Simulation summary

DFT-PBEsol gives In4Al3As4Bi3 (space group R3m) a density of states within about 0.4 eV of the Fermi level of 0.134 states/eV per atom.

DFT-r2SCAN gives GeSn11 (space group P31m) (+4.5% shear strain between [0001] and [1-100]) a density of states within about 0.4 eV of the Fermi level of 0.063 states/eV per atom, an energy relative to the unstrained cell of 4.629 meV/atom and a shear stress of 0.956 GPa.

DFT-PBEsol gives CaBiF6 (space group P3) (remark: doubtful: the average over energy may be far from the value at the Fermi level itself, and can even change the other way) a density of states within about 0.4 eV of the Fermi level of 0.223 states/eV per atom.

DFT (LDA) predicts that CoMo2Ti (space group Imm2) (spin spiral with a rotation angle of 90°) has a density of states within about 0.4 eV of the Fermi level of 1.082 states/eV per atom, a largest spin moment on one atom of 0.859 μB and an energy relative to the parallel start of -2.596 meV per Co atom.

r2SCAN+rVV10 predicts that RuYO3 (space group Pnma) has a density of states within about 0.4 eV of the Fermi level of 0.366 states/eV per atom, a spin polarisation near the Fermi level of -74.16 % and a largest spin moment on one atom of 0.773 μB. In experiments on it, the ordered moment is 0.33 μB (for Ru, 1.7 K, neutron powder diffraction).

r2SCAN+SOC predicts that AuAgRh2Ba4N2 (space group I4/mmm) has a density of states within about 0.4 eV of the Fermi level of 0.405 states/eV per atom.

rMS-RPBEl predicts that Pt2Mo2Se5Te3 (space group P3m1) has a density of states within about 0.4 eV of the Fermi level of 0.532 states/eV per atom.

DFT-r2SCAN predicts that C4H8N2Te4 (space group C2/m) has a density of states within about 0.4 eV of the Fermi level of 0.087 states/eV per atom.

DFT-r2SCAN gives AgAuPt7Pd2 (space group Cm) ((010) biaxial strain, ε = +1%) a density of states within about 0.4 eV of the Fermi level of 1.218 states/eV per atom, an energy relative to the unstrained cell of 1.036 meV/atom and a mean in-plane stress, positive in tension of 0.980 GPa.

DFT-PBEsol gives FeCa2O3Cl (space group P4/nmm) ((001) biaxial strain, ε = +1%) a density of states within about 0.4 eV of the Fermi level of 0.389 states/eV per atom, a spin polarisation near the Fermi level of -68.97 %, a largest spin moment on one atom of 3.421 μB, an energy relative to the unstrained cell of 1.319 meV/atom and a mean in-plane stress, positive in tension of 1.948 GPa. As measured, unstrained FeCa2O3Cl (P4/nmm) has an ordered moment of 3.89 μB (for Fe, 4 K, neutron powder diffraction).

DFT-r2SCAN gives TaMo2TiTe8 (space group P-6m2) a density of states within about 0.4 eV of the Fermi level of 0.357 states/eV per atom.

AM05 predicts that CrWSi4C6 (space group P3m1) has a density of states within about 0.4 eV of the Fermi level of 0.284 states/eV per atom, a spin polarisation near the Fermi level of 16.88 % and a largest spin moment on one atom of 1.546 μB.